Computed values

Within r²SCAN, V₂CSn MAX phase is found to have a lattice constant a of 3.116 Å, a lattice parameter c of 12.83 Å, a ρ of 7.159 g/cm³ and a nearest-neighbor distance averaged over all atoms of 2.251 Å. When it is measured, a = 2.979, c = 13.444 Å.
Within HSE06, CaMg2Ag2 (I4/mmm) (+2% biaxial strain in the (100) plane) (remark: doubtful: the k-mesh, or the interpolation on it, may be too coarse; without LO-TO splitting) is found to have a highest-frequency Γ mode without LO–TO splitting of 278 cm⁻¹.
Within r²SCAN, Pb2MnO3 (Immm) (remark: not the ground state) is found to have a heat of formation of -1.3 eV/atom.
Within TM, SrZnSi (P63/mmc) (on the lattice of BaZnSi) is found to have a density of states within about 0.2 eV of the Fermi energy of 0.330 states/eV per atom.
Within r2SCAN+D4, KClF₆ (R3̄, No. 148) is found to have a heat of formation of -1.3 eV/atom.
Within r²SCAN, Ti₃Si (I4/mmm, No. 139) (on the lattice of Ti3Ge) is found to have a lowest ω_opt(Γ) (< 0 if imaginary) of 178.2 cm⁻¹, a phonon contribution to the basal-plane electrical resistivity at 300 K of 42.77 μΩ cm, a ρc (phonon-limited, 300 K) of 63.33 μΩ cm, an electron-phonon coupling constant λ of 0.516 and an electronic mean free path at T = 300 K of 3.052 nm.
CdSnAsSb (R3m) (+1.5% uniaxial strain along [0001]) was studied in rSCAN, where its average volume per atom equals 32 Å^3/atom.
Within MACE-MPA-0 (machine-learned potential), YP₂ (P6/mmm, No. 191) is found to have a lowest ω_opt(Γ) (< 0 if imaginary) of 127.8 cm⁻¹.
MoRh (R-3m) was studied in RPA@r2SCAN, where its energy relative to the Pmma phase equals 186.6 meV atom⁻¹.
Within LDA, Ca₄MgTe₅ (Immm, No. 71) (+1% biaxial strain in the (001) plane) is found to have an average volume per atom of 30 Å^3/atom.
Mg₂Hg₂Se₃Te (P3m1, No. 156) was studied in HSE06, where its me* equals 0.09 m_e.
Within r²SCAN, Bi2LuO4F (C2/m) (remark: without LO-TO splitting) is found to have a highest-frequency Γ mode without LO–TO splitting of 537 cm⁻¹.